Computed values

Q: What does r2SCAN give for TaMo2N3 in P-3m1 (at 3 GPa)?
A: The volume strain ε_V is -0.864 %.

Task: estimate the PBEsol result for LiZnPS4 (lithium zinc thiophosphate) in I-4, #82 (-1.5% (001) biaxial strain).
Answer: calculated minimum direct band gap 2.943 eV

Task: estimate the r2SCAN result for SbAl5P3As3 in Cm, #8 (remark: doubtful: it includes the strain energy of another functional's geometry).
Answer: enthalpy of formation -0.46 eV atom⁻¹

When NbAs (I41md) is measured, the volume is 17.39 Å³/atom (diffraction).
Task: estimate the r2SCAN result for NbAs in P-6m2.
Answer: cell volume per atom 17.6 Å³ per atom

Q: What does vdW-DF2 give for Sn3Ge2C9 in R3m (at 1.5 GPa)?
A: The electronic density of states near the Fermi level (within about 0.4 eV) is 0.122 states/eV per atom.

Task: estimate the PBE result for FeCoPt3Ni3 in Pmm2, #25.
Answer: electronic density of states near the Fermi level (within about 0.2 eV) 1.203 states/eV per atom, spin polarization around the Fermi energy -69.10 % and maximum atom-resolved spin moment 3.051 μ_B

Q: What does PBE give for GeSi7 in R3m, #160?
A: The cell volume per atom is 20.8 Å³ per atom.

Q: What does PET-MAD-S 1.6 (machine-learned potential) give for Na2In2GeS6 in Cc, #9 (uniaxially strained by +1.6% along [001])?
A: The E_strain is 0.774 meV per atom and the uniaxial stress σ (positive in tension) is 0.620 GPa.